[DFT (r2SCAN)] TaVO₄ (Cmmm), chlorine atom occupying an oxygen lattice site (next to 1 Ta and 2 V), 6.25% Cl: DOS within ~0.4 eV of E_F = 0.253 states/eV per atom, spin polarization near E_F = 88.32 %, total spin magnetic moment of the cell = 8.999 Bohr magnetons, largest on-site spin moment = 1.577 Bohr magnetons
[DFT-PBEsol] TeO2 (P43212), (001) surface, 7.4 Å film: calculated VBM–CBM gap = 3.3 eV [measured: bulk TeO2 (P43212): band gap 3.69 eV (powder, 295 K, diffuse reflectance)]
[DFT (LDA)] Al5P3As2 (R3m), (11-20) surface, 5.9 Å film: electron affinity χ = 5.2 eV
[r2SCAN+rVV10] Zr₂N (P4₂/mnm), (001) surface plane, 4.9 Å film (remark: doubtful: it includes the strain energy of another functional's geometry): specific surface energy = 2.5 J/m^2
[DFT (r2SCAN)] AgCu₂ (P3̄m1), (112̄0) surface plane, 4.0 Å film: work function Φ = 4.3 eV
[revPBE] lithium iron arsenide (LiFeAs) (P4/nmm): DOS within ~0.2 eV of E_F = 0.580 states/eV per atom, spin polarization near E_F = -52.01 %, largest on-site spin moment = 0.429 Bohr magnetons
[PET-MAD-S 1.6 (machine-learned potential)] ThSc₃ (Pm3̄m): incompressibility = 56 GPa
[DFT-PBE] manganese sulfide (MnS) (R3̄m): lattice parameter a = 3.640 angstrom, cell length c = 8.825 angstrom